When HfTiN in C2/m is calculated with r2SCAN meta-GGA, the bare conduction-electron plasma energy Ep is 3.31 eV, the lowest principal unscreened plasma frequency is 2.56 eV, the lowest bulk plasmon energy is 15.61 eV, the solar absorptance at zero transmittance is 50 %, the T_vis of a 10 nm film is 31 % and the spectral width of the hyperbolic regime is 0.00 eV.

When Ti5VRu6 in Immm is calculated with r2SCAN meta-GGA, the bare conduction-electron plasma energy Ep is 4.14 eV, the lowest principal unscreened plasma frequency is 3.99 eV, the lowest bulk plasmon energy is 10.92 eV, the solar absorptance at zero transmittance is 42 %, the T_vis of a 10 nm film is 9 % and the spectral width of the hyperbolic regime is 0.00 eV.

When MgZrRuRh in P4mm is calculated with r2SCAN meta-GGA, the bare conduction-electron plasma energy Ep is 4.99 eV, the lowest principal unscreened plasma frequency is 4.87 eV, the lowest bulk plasmon energy is 12.78 eV, the solar absorptance at zero transmittance is 43 %, the T_vis of a 10 nm film is 28 % and the spectral width of the hyperbolic regime is 0.00 eV.

We ran r2SCAN meta-GGA on GdB12 in Fm-3m and found that its bare conduction-electron plasma energy Ep is 4.67 eV, its lowest bulk plasmon energy is 1.49 eV, its energy width of the transparent range above the plasmon is 0.00 eV, its solar absorptance at zero transmittance is 53 %, its T_vis of a 10 nm film is 44 % and its interband ε2 averaged over 800–2500 nm is 11.

We ran r2SCAN meta-GGA on Sc4SiPTe2 in P2/m and found that its bare conduction-electron plasma energy Ep is 3.22 eV, its lowest principal unscreened plasma frequency is 2.44 eV, its lowest bulk plasmon energy is 16.72 eV, its solar absorptance at zero transmittance is 60 %, its T_vis of a 10 nm film is 39 % and its spectral width of the hyperbolic regime is 0.10 eV.

We ran r²SCAN+rVV10 on Sb3Te2S8 in C2/m and found that its bare conduction-electron plasma energy Ep is 2.48 eV, its lowest principal unscreened plasma frequency is 0.48 eV, its lowest bulk plasmon energy is 18.49 eV, its solar absorptance at zero transmittance is 58 %, its T_vis of a 10 nm film is 35 % and its spectral width of the hyperbolic regime is 0.49 eV.

We ran r2SCAN meta-GGA on YScZn2 in Fm-3m and found that its bare conduction-electron plasma energy Ep is 4.20 eV, its lowest bulk plasmon energy is 4.89 eV, its energy width of the transparent range above the plasmon is 0.00 eV, its localized surface plasmon resonance quality factor −ε1/ε2 at 633 nm is 0.09, its solar absorptance at zero transmittance is 48 % and its T_vis of a 10 nm film is 33 %.

When La3NiAu3 in Imm2 is calculated with r2SCAN meta-GGA, the bare conduction-electron plasma energy Ep is 3.52 eV, the lowest principal unscreened plasma frequency is 2.92 eV, the lowest bulk plasmon energy is 11.47 eV, the localized surface plasmon resonance quality factor −ε1/ε2 at 633 nm is 0.37, the solar absorptance at zero transmittance is 39 % and the T_vis of a 10 nm film is 32 %.

When TaRh6Sn in P4/mmm is calculated with r2SCAN meta-GGA, the bare conduction-electron plasma energy Ep is 4.64 eV, the lowest principal unscreened plasma frequency is 4.03 eV, the lowest bulk plasmon energy is 23.75 eV, the solar absorptance at zero transmittance is 36 %, the T_vis of a 10 nm film is 11 % and the spectral width of the hyperbolic regime is 0.00 eV.

When La2ScPd9 in P4/mmm is calculated with r2SCAN meta-GGA, the bare conduction-electron plasma energy Ep is 3.74 eV, the lowest principal unscreened plasma frequency is 3.21 eV, the lowest bulk plasmon energy is 0.99 eV, the energy width of the transparent range above the plasmon is 0.00 eV, the solar absorptance at zero transmittance is 51 % and the T_vis of a 10 nm film is 17 %.

We ran r2SCAN meta-GGA on Mg2Au3Bi in P4/mmm and found that its bare conduction-electron plasma energy Ep is 6.95 eV, its lowest principal unscreened plasma frequency is 6.36 eV, its lowest bulk plasmon energy is 10.44 eV, its localized surface plasmon resonance quality factor −ε1/ε2 at 633 nm is 0.91, its solar absorptance at zero transmittance is 26 % and its T_vis of a 10 nm film is 19 %.

When Ba2Ca2BiSbN in I4mm is calculated with r²SCAN+rVV10, the bare conduction-electron plasma energy Ep is 2.29 eV, the lowest principal unscreened plasma frequency is 1.98 eV, the lowest bulk plasmon energy is 1.36 eV, the energy width of the transparent range above the plasmon is 0.51 eV, the solar absorptance at zero transmittance is 72 % and the T_vis of a 10 nm film is 69 %.

When MoPd14Cu in P4/mmm is calculated with r2SCAN meta-GGA, the bare conduction-electron plasma energy Ep is 3.61 eV, the lowest principal unscreened plasma frequency is 2.92 eV, the lowest bulk plasmon energy is 8.08 eV, the localized surface plasmon resonance quality factor −ε1/ε2 at 633 nm is 0.86, the solar absorptance at zero transmittance is 26 % and the T_vis of a 10 nm film is 19 %.

We ran r2SCAN meta-GGA on HfZrPd in P4/mmm and found that its bare conduction-electron plasma energy Ep is 4.38 eV, its lowest principal unscreened plasma frequency is 3.82 eV, its lowest bulk plasmon energy is 12.60 eV, its localized surface plasmon resonance quality factor −ε1/ε2 at 633 nm is 0.06, its solar absorptance at zero transmittance is 40 % and its T_vis of a 10 nm film is 18 %.

When ErRh3Si2 in P6/mmm is calculated with r2SCAN meta-GGA, the bare conduction-electron plasma energy Ep is 5.06 eV, the lowest principal unscreened plasma frequency is 2.84 eV, the lowest bulk plasmon energy is 19.17 eV, the solar absorptance at zero transmittance is 38 %, the T_vis of a 10 nm film is 27 % and the spectral width of the hyperbolic regime is 0.00 eV.

When Sc2PtIn8 in P4/mmm is calculated with r2SCAN meta-GGA, the bare conduction-electron plasma energy Ep is 4.78 eV, the lowest principal unscreened plasma frequency is 3.32 eV, the lowest bulk plasmon energy is 12.19 eV, the localized surface plasmon resonance quality factor −ε1/ε2 at 633 nm is 0.29, the solar absorptance at zero transmittance is 34 % and the T_vis of a 10 nm film is 17 %.

When Ca2Au2Ga3 in C2/m is calculated with r2SCAN meta-GGA, the bare conduction-electron plasma energy Ep is 4.76 eV, the lowest principal unscreened plasma frequency is 4.00 eV, the lowest bulk plasmon energy is 12.70 eV, the localized surface plasmon resonance quality factor −ε1/ε2 at 633 nm is 0.68, the solar absorptance at zero transmittance is 32 % and the T_vis of a 10 nm film is 26 %.

We ran r2SCAN meta-GGA on Fe2Al in I4_1/amd and found that its bare conduction-electron plasma energy Ep is 4.55 eV, its lowest principal unscreened plasma frequency is 3.61 eV, its lowest bulk plasmon energy is 18.56 eV, its localized surface plasmon resonance quality factor −ε1/ε2 at 633 nm is 0.37, its solar absorptance at zero transmittance is 37 % and its T_vis of a 10 nm film is 28 %.

We ran r2SCAN meta-GGA on Y6ZnS4 in Cmcm and found that its bare conduction-electron plasma energy Ep is 2.60 eV, its lowest principal unscreened plasma frequency is 2.20 eV, its lowest bulk plasmon energy is 15.04 eV, its localized surface plasmon resonance quality factor −ε1/ε2 at 633 nm is 0.64, its solar absorptance at zero transmittance is 45 % and its T_vis of a 10 nm film is 50 %.

We ran r2SCAN meta-GGA on GaZr5S8 in C2/m and found that its bare conduction-electron plasma energy Ep is 1.84 eV, its lowest principal unscreened plasma frequency is 1.15 eV, its lowest bulk plasmon energy is 19.49 eV, its solar absorptance at zero transmittance is 61 %, its T_vis of a 10 nm film is 65 % and its spectral width of the hyperbolic regime is 0.00 eV.

When LaScZnGa in F-43m is calculated with r2SCAN meta-GGA, the bare conduction-electron plasma energy Ep is 3.56 eV, the lowest bulk plasmon energy is 12.89 eV, the localized surface plasmon resonance quality factor −ε1/ε2 at 633 nm is 0.11, the solar absorptance at zero transmittance is 44 %, the T_vis of a 10 nm film is 23 % and the interband ε2 averaged over 800–2500 nm is 29.

We ran r2SCAN meta-GGA on CaNiGe in C2/m and found that its bare conduction-electron plasma energy Ep is 3.40 eV, its lowest principal unscreened plasma frequency is 2.67 eV, its lowest bulk plasmon energy is 13.51 eV, its localized surface plasmon resonance quality factor −ε1/ε2 at 633 nm is 0.38, its solar absorptance at zero transmittance is 47 % and its T_vis of a 10 nm film is 41 %.

When Ti in R-3m is calculated with r2SCAN meta-GGA, the bare conduction-electron plasma energy Ep is 3.99 eV, the lowest principal unscreened plasma frequency is 3.65 eV, the lowest bulk plasmon energy is 6.52 eV, the localized surface plasmon resonance quality factor −ε1/ε2 at 633 nm is 0.12, the solar absorptance at zero transmittance is 40 % and the T_vis of a 10 nm film is 20 %. Experimentally, Ti (P63/mmc) has a plasma energy of 2.52 eV (Drude fit by eye to infrared optical constants).

When LaIrGa2 in P2_1/m is calculated with r2SCAN meta-GGA, the bare conduction-electron plasma energy Ep is 3.42 eV, the lowest principal unscreened plasma frequency is 2.99 eV, the lowest bulk plasmon energy is 14.08 eV, the solar absorptance at zero transmittance is 43 %, the T_vis of a 10 nm film is 24 % and the spectral width of the hyperbolic regime is 0.00 eV.